C16 Al2Cu (101) surface, t_film = 9.4 Å | DFT-LDA | DOS near E_F (about ±0.2 eV): 0.385 states/eV per atom
MgGa2O4 in I41/amd, Cu substituting for Mg, 1 in 4 | SevenNet-0 (machine-learned potential) | energy of substitution: 4.79 eV
antimony (Sb), (0001) thin film, t ≈ 15 Å, outermost Sb atoms replaced with Sn | DFT (PBEsol) | work function Φ: 4.61 eV
tetragonal AuCuSi4Ti2 in P-4m2, hafnium substituting for titanium, site fraction 1/8 | r²SCAN+SOC | DOS near E_F (about ±0.4 eV): 0.410 states/eV per atom
trigonal GaInP2 (11-20) surface in P3m1, t_film = 8.1 Å | DFT (PBE) | theoretical lowest direct band-gap energy E_dir: 1.661 eV [measured: bulk GaInP2 (alloy, F-43m): band gap 1.9 eV (295 K)]
rhombohedral AuSbTe2 in R3m, silver substituting for gold, site fraction 1/7 | PBE+D3(BJ) | DOS near E_F (about ±0.4 eV): 0.582 states/eV per atom
2H-tungsten telluride | vdW-DF-cx | theoretical E_gap: 0.76 eV [measured: WTe2 (Pmn21): band gap 0.07 eV (nanostructure, 1 layer, micro-focus laser ARPES at 30-40 K)]
TaMoS4 in P-6m2, Cr substituting for Mo, under +1% of biaxial strain in the (0001) plane, 1 in 4 | DFT (PBE) (remark: doubtful) | DOS near E_F (about ±0.4 eV): 0.346 states/eV per atom
Nb3VS4Se4, sheet | MACE-MPA-0 (machine-learned potential) (remark: doubtful: the cell and its end members may not have kept one structure) | alloy formation energy referenced to the corresponding VSSe and NbSSe sheets: 13.07 meV atom⁻¹
hexagonal Br3CsZr in P63/mmc | WC (remark: doubtful: it includes the strain energy of another functional's geometry) | ΔH_f: -1.68 eV per atom
orthorhombic BaHfTe3 in Pnma | PET-OMat-S (machine-learned potential) | isotropic shear modulus μ (Hill approximation): 21.11 GPa | E_Hill: 54.21 GPa
monoclinic CNNbTa (010) surface in Cm, t_film = 4.5 Å | DFT (r2SCAN) (remark: doubtful: it includes the strain energy of another functional's geometry) | surface energy σ: 3.00 J/m²
rhombohedral BrKPTi (11-20) surface in R3m, t_film = 3.8 Å | DFT (PBEsol) | VBM depth below vacuum: 3.10 eV
CdPdO2 in Pmna, (110) surface, 3.5 Å film | HSEsol | VBM depth below vacuum: 6.51 eV
WMoN2 in P63/mmc, S substituting for N, 1 in 16 | DFT (r2SCAN) | cell length a: 2.867 angstrom | unit cell dimension c: 11.59 angstrom | mean distance between the dopant and its 6 nearest neighbours: 2.317 angstrom | per-atom volume change ΔV/V_0: 2.827 %
MnP-type nickel monosilicide (001) surface, t_film = 14.0 Å | vdW-DF-C09 | DOS near E_F (about ±0.2 eV): 0.405 states/eV per atom